Calculations on cubic La₂Rh₆B (lanthanum rhodium boride) in Fm-3m, cubic with DFT (PBEsol) yield a crystallographic density D_x of 10.63 g/cm³, a formation energy ΔE_cp relative to the most competing phases of 32 meV atom⁻¹ and a DOS at the Fermi level of 0.79 per eV per atom.
With DFT (r2SCAN), we obtain for tetragonal Cu₂AgSbS₄ in I-42m, tetragonal a ΔH_f of -0.26 eV atom⁻¹.
Calculations on L21 AlHfCo₂ with the RPA on formation and cohesion (on r²SCAN's orbitals) yield an E_coh (RPA) of 4.95 eV atom⁻¹.
Calculations on tetragonal intermetallic Sc₃MgCd₄ in I4/mmm, tetragonal with DFT (r2SCAN) yield a V/N of 21.3 Å³/atom.
With hybrid DFT (HSE06), we obtain for triclinic Li₆Sn₂O₇ (lithium tin oxide) in P-1, triclinic a computed minimum direct band gap of 4.63 eV.
With DFT (r2SCAN), we obtain for cubic intermetallic CeYRh₄ in F-43m, cubic a ΔH_f of -0.73 eV atom⁻¹.
With DFT (r2SCAN), we obtain for a (0 1 1)-oriented surface of orthorhombic Co₅B₁₆ (cobalt boride) in Pmma, orthorhombic (spin polarization neglected) a surface formation energy of 2.46 J/m^2.
With r²SCAN, for its lowest face, we obtain for hafnon (HfSiO₄) a surface energy of 1.16 J/m^2 and an ionisation energy (IE) for this crystal face of 7.79 eV.
Calculations on K2FeO4 in Pnma with r²SCAN+U (remark: the magnetic order is undecided) yield a largest atom-resolved magnetic moment of 1.42 Bohr magnetons, a net magnetization of 0.00 T and an energy of the lowest non-ferromagnetic order relative to the ferromagnetic state of -1 meV per magnetic atom.
With r²SCAN+U+rVV10, we obtain for triclinic Co₂P₃O₁₀ in P-1, triclinic a magnetic moment of 0.00 Bohr magnetons per atom.
With hybrid DFT (HSE06), we obtain for tetragonal Ga₂SiTe in P-4m2, tetragonal a V/N of 25.9 Å³/atom.
Calculations on Zn2GeSiP4 in I-4 with AFQMC on cohesion (with the RPA's size correction) yield an AFQMC atomization energy per atom of 3.529 eV atom⁻¹ and a correlation fraction of the cohesive energy (E_coh^corr/E_coh) of 50 %.
Calculations on a (10-14)-oriented surface of rhombohedral Sc₂GeS in R-3m, rhombohedral with DFT (r2SCAN) yield a vacuum work function of 4.01 eV.
Calculations on tetragonal GaAg₂BO₄ in I-4, tetragonal with AFQMC on the volume (against r²SCAN) yield a ΔV/V (AFQMC − DFT) of -0.4 %.
Calculations on Mn5Al in Cmmm with DFT (r2SCAN) yield a computed E_g of 0.00 eV.
With DFT (r2SCAN), we obtain for orthorhombic LaRe₂Si₂ (lanthanum rhenium silicide) in Imma, orthorhombic a V/N of 18.5 Å³/atom. Measurements on LaRe2Si2 (Imma) find a volume of 18.08 Å³/atom (diffraction).
With DFT (r2SCAN), we obtain for pyrochlore Hf₂La₂O₇ in Fd-3m, cubic a V/N of 14.2 Å³/atom.
With hybrid DFT (HSE06), we obtain for Nb2MoO8 in P1 a V/N of 14.0 Å³/atom.
Calculations on hexagonal U₂N₃ with DFT (r2SCAN) yield a B_0 of 201 GPa.
With DFT (r2SCAN), we obtain for orthorhombic intermetallic NdNiSn in Pnma, orthorhombic a ΔH_f of -0.65 eV atom⁻¹.
With DFT (r2SCAN), we obtain for orthorhombic intermetallic YFeAl in Imma, orthorhombic a B_0 of 82 GPa.
Calculations on rhombohedral Ti₅Ga₂C₃ (titanium gallium carbide) in R-3m, rhombohedral with DFT (r2SCAN) yield a shear modulus of elasticity of 129 GPa and a Young's modulus of 306 GPa.
Calculations on Be2(BO3)F in R-3c with DFT (r2SCAN) yield a V/N of 10.1 Å³/atom. As measured, Be2(BO3)F (R-3c) has a volume of 10.16 Å³/atom (153 K, diffraction).
Calculations on monoclinic Y₂TiWO₈ (yttrium titanium tungsten oxide) in C2, monoclinic with G0W0 with the Bethe-Salpeter equation (from r²SCAN) yield a G0W0-BSE energy of the first direct exciton of 4.15 eV and a computed exciton binding energy included in the optical gap of 0.80 eV.
With DFT (r2SCAN), we obtain for ScMn2 in Cmcm a shear modulus of elasticity of 60 GPa and a Young's modulus of 138 GPa.
With G0W0 with the Wannier-Mott model (from r²SCAN), we obtain for spinel In₂ZnO₄ a G0W0-BSE energy of the first direct exciton of 3.19 eV.
With r²SCAN+U, we obtain for monoclinic NiVO₄ (nickel vanadium oxide) in C2/m, monoclinic a crystallographic density D_x of 4.32 g/cm³, a formation energy ΔE_cp relative to the most competing phases of 125 meV atom⁻¹ and a DOS at the Fermi level of 0.17 per eV per atom.
Calculations on Cu2MnSiTe4 in I-42m with DFT (r2SCAN) yield a magnetic moment of 0.00 Bohr magnetons per atom.
With r²SCAN+rVV10, we obtain for tetragonal La₈GeAs₅ in I-4, tetragonal a magnetic moment of 0.00 Bohr magnetons per atom.
With DFT (r2SCAN), we obtain for cubic Mn₃ZnC (manganese zinc carbide) in Pm-3m, cubic a shear modulus of elasticity of 92 GPa and a Young's modulus of 221 GPa.
Calculations on a (1 1 1)-oriented surface of monoclinic LiBa₂Fe₂N₃ (lithium barium iron nitride) in C2/c, monoclinic with DFT (r2SCAN) (remark: may be polar) yield a surface formation energy of 0.63 J/m^2.
Calculations on Ruddlesden-Popper TiSr₂O₄ in I4/mmm, tetragonal with hybrid DFT (HSE06) yield a computed minimum direct band gap of 3.71 eV.